Measurements on SiC (F-43m) find a volume of 10.35 Å³/atom (diffraction). 3C-SiC in F-43m was studied in DFT (LDA), where its average volume per atom equals 10.3 Å3/atom.
the LaAuAl3(100) surface in I4mm (6.5 Å thick film) was studied in DFT-PBEsol, where its DOS within ~0.2 eV of E_F equals 0.609 states/eV per atom.
the Nb2AsP(010) surface in Imm2 (5.1 Å thick film) was studied in DFT-PBE, where its E_vac − E_F equals 4.46 eV.
An isolated sheet of HfPtSSe3 in Cm (2 ML) was studied in DFT-PBEsol, where its hole eff. mass (directional harmonic avg.) equals 0.393 mₑ.
Within DFT-PBEsol, PtSTe in P3m1 is found to have a DOS within ~0.4 eV of E_F of 0.280 states/eV per atom.
the Ga2AlP2As(11-20) surface in P3m1 (3.9 Å thick film) was studied in DFT-PBEsol, where its average distance from each atom to its closest neighbor equals 2.312 Å, its vertical distance between the film's topmost and bottommost nuclei equals 2.598 Å and its minimum distance between any two atoms equals 2.285 Å.
Within MACE-MPA-0 (machine-learned potential), Fe3Pt6NiAg2 in C2/m is found to have a K_0 of 196 GPa.
Within DFT-PBE, a Ga substitutional on Si (site 2 of 6) in Si6C5Ge in Cm (doped with 16.7% gallium) is found to have a DOS within ~0.4 eV of E_F of 0.089 states/eV per atom.
Experiment gives Sb2Se3 (orthorhombic, Pbnm setting, Pnma) an ionisation energy of 5.13 eV ((100) face, XPS valence band edge and secondary electron cut-off). Within HSE06@PBE, a sheet of Sb2Se3 in Pnma (2 layers) is found to have an ionization potential (IP) of 5.24 eV.
Within DFT-r2SCAN, a vanadium substitutional on W in C15 ZrW2 (on 1 of 16 sublattice sites) is found to have an energy of substitution of 0.11 eV.
An isolated sheet of CdSn5O6 in Pm (1-layer slab) was studied in PBE+D3(BJ), where its energy of cleavage equals 0.58 J/m2.
Within DFT-HSE06, the (11-20) surface of SiGe in P3m1 (7.9 Å film, hydrogen-capped) is found to have a conduction band minimum below the vacuum level of 3.14 eV.
A Ta substitutional on W in WMoO6 in Pm (on 1 of 4 sublattice sites) was studied in DFT-r2SCAN, where its net spin magnetic moment per cell equals 1 μ_B and its maximum local spin moment equals 0.618 μ_B.
Within DFT-PBEsol, the Ga4AlP2As3(11-20) surface in R3m (5.9 Å thick film) is found to have a theoretical minimum direct energy gap of 0.438 eV.
Zn4SnGeSi2N8 in P1 was studied in DFT-PBEsol, where its electron effective mass equals 0.23 mₑ.
Within DFT-PBE, a Ni substitutional on Co (next to 12 Co) in Co3Cu in P-6m2 (doped with 8.33% nickel) is found to have a unit-cell parameter a of 2.502 Å, a lattice parameter c of 8.222 Å, an average bond length at the dopant site (12 nearest neighbors) of 2.479 Å and a lattice volume change on a per-atom basis of 0.077 %.
Within DFT-PBE, the neutral Si vacancy (site 2 of 2) in ZrSnHf2Si4O16 in Immm (24-atom supercell) is found to have a theoretical widest band gap in the vicinity of the Fermi level of 2.575 eV and a theoretical HOMO-LUMO energy gap ΔE_HL of 0.017 eV.
YTaMo3W in R3m was studied in DFT-PBEsol, where its DOS within ~0.4 eV of E_F equals 0.577 states/eV per atom and its mixing enthalpy with respect to F-43m YTaW4 and F-43m YTaMo4 equals 2.069 meV/atom.
the CaMg(100) surface in Cmmm (3.9 Å thick film) was studied in PBE+D3, where its E_vac − E_F equals 2.83 eV.
Ga3NAs2 in Imm2 was studied in DFT-PBE, where its ΔH_f equals -0.22 eV per atom.
Ba2SrCo3O6 in C2 was studied in DFT (LDA), where its density ρ equals 5.996 g/cm^3, its average distance from each atom to its closest neighbor equals 2.017 Å, its unit-cell parameter a equals 9.656 Å, its cell parameter along the b axis equals 5.573 Å, its lattice parameter c equals 6.538 Å and its conventional unit cell angle β equals 90.78 deg.
Within HSEsol, an isolated sheet of PbSe in Cmcm (1-layer slab) is found to have an ionization potential (IP) of 4.90 eV.
In experiments on GaSe (phase not stated), the electron affinity is 3.35 eV. An isolated sheet of 2H epsilon-GaSe (4 ML) was studied in r2SCAN+D3(BJ), where its conduction band minimum below the vacuum level equals 3.89 eV.
Within DFT (LDA), neutral Ge on the Sn site in SnGeO2 in P4/nmm (32-atom supercell) is found to have a theoretical widest band gap in the vicinity of the Fermi level of 0.920 eV and a theoretical HOMO-LUMO energy gap ΔE_HL of 0.920 eV.
Within rev-vdW-DF2, an isolated sheet of C in R-3m (3 ML) is found to have an energy of cleavage of 0.36 J/m2.
The neutral Ti vacancy (site 2 of 2) in HfTi2NbN4 in Pmm2 (32-atom supercell) was studied in DFT-PBEsol, where its DOS within ~0.4 eV of E_F equals 0.337 states/eV per atom.
Within PBE+D3(BJ), an isolated sheet of WVS4 in C2/m (1-layer slab) is found to have an average distance from each atom to its closest neighbor of 2.362 Å, a vertical height h between the lowest and highest atoms of 3.058 Å, a unit-cell parameter a of 3.158 Å and a cell parameter along the b axis of 5.481 Å.
Cd2SSe in P4/mmm was studied in DFT (LDA) (remark: doubtful: it includes the strain energy of another functional's geometry), where its ΔH_f equals -0.51 eV per atom.
Neutral Se on the Sn site (next to 6 Se) in SnMoS2Se2 in P3m1 (36-atom supercell, elemental reference states) was studied in rVV10, where its defect formation enthalpy ΔH_f equals 0.08 eV.
A neutral Sb vacancy (site 1 of 2) in Al6PAs3Sb2 in Pmm2 (24-atom cell, from the pure elements) was studied in SevenNet-0 (machine-learned potential), where its defect formation enthalpy ΔH_f equals 2.28 eV.
Within HSE06@PBE, the InGaAlAs3(010) surface in Cm (6.2 Å thick film) is found to have an ionization potential (IP) of 5.46 eV.
The (11-20) surface of YNbN2S in P-6m2 (7.3 Å film) was studied in PET-OMat-S (machine-learned potential), where its E_surf equals 0.72 J/m2.